compound	space group	case	method	remark	result	observed
Pd3GeSi2	P4/mmm	-	r²SCAN	-	density 8.362 g/cm³; mean distance to the nearest neighbour 2.601 Å; lattice constant a 2.970 Å; lattice constant c 10.09 Å; mean distance from the Pd site to its first shell of neighbours 2.856 Å	-
IrCoHf2La	Cmcm	-	r²SCAN	without LO-TO splitting	highest zone-center phonon frequency 210 cm⁻¹	-
NbTiGe2	P2/m	on the lattice of HfTiGe2	r²SCAN	-	electron-phonon coupling constant λ 0.870; electrons' mean free path at 300 K 3.054 nm	-
TiP-type zirconium monoarsenide	-	-	r²SCAN	-	lattice constant a 3.831 Å; lattice constant c 12.90 Å; density 6.734 g/cm³; mean distance to the nearest neighbour 2.707 Å; shortest distance from Zr to its first shell of neighbours 2.675 Å; longest distance from Zr to its first shell of neighbours 2.801 Å	a = 3.804, c = 12.867 Å (diffraction)